Computed values

[DFT (PBEsol)] Au4Hf2Se5S in Pm: reflectance at 589 nm = 42.24 %, refractive index at 589 nm = 3.691, refractive index at 193 nm = 1.793, extinction coefficient at 193 nm = 1.695
[LAK] Pb₄ZnSe₄Te in Cm, #8, cell parameters taken from Pb₄SnSe₄Te: hole mass (harmonic mean over directions) = 0.434 m_e
[DFT (PBEsol)] face-centered cubic Ir, sheared by +4.5% between the [110] and [001] axes: calculated band gap = 0.00 eV; vs experiment: unstrained Ir (Fm-3m): band gap = 0 eV (a metal, no gap)
[rev-vdW-DF2] PbAg₂C₂O₆ in P-3, #147: volume = 14.6 Å³ per atom
[vdW-DF3-opt1] chalcopyrite AgGaSe2 in I-42d: volume = 24.6 Å³ per atom; vs experiment: volume = 24.26 Å³/atom (diffraction)
[GW (G₀W₀@r²SCAN)] PdF2-type NiF₂, parallel spin alignment: calculated band gap = 6.43 eV; vs experiment: NiF2 (P42/mnm): band gap = 9.0 eV
[DFT (PBEsol)] Li2KICl2 in I-42m: lowest optical phonon at the zone centre (negative if imaginary) = 34.35 cm⁻¹, mean electronic relative permittivity = 2.868, long-wavelength refractive index (mean over directions) = 1.694, birefringence (extraordinary less ordinary index) = 0.003
[DFT (LDA)] CoPb₈ in P-62m, #189: density of states within about 0.2 eV of the Fermi level = 0.550 states/eV per atom
[DFT (PBEsol)] CsBi₄Te₆ in C2/m, #12, (100) biaxial strain, ε∥ = +2%, ε⊥ = 0: calculated band gap = 0.37 eV; vs experiment: unstrained CsBi4Te6 (C2/m): band gap = 0.1 eV (approximate value)
[WC] RuInF₆ in R-3m, #166 (remark: not the ground state): magnetic moment = 0.37 μB per atom
[DFT (LDA)] Sr₂AgHgBi₂ in P3m1, #156, (0001) biaxial strain, ε = +0.75%: calculated band gap = 0.00 eV
[HSE06+D3] Hf₂TiSe₆ in C2/m, #12, +1% [010] uniaxial strain, lateral dimensions fixed: mean distance to the nearest neighbour = 2.600 Å, shortest distance from Se to its first shell of neighbours = 2.555 Å, longest distance from Se to its first shell of neighbours = 2.670 Å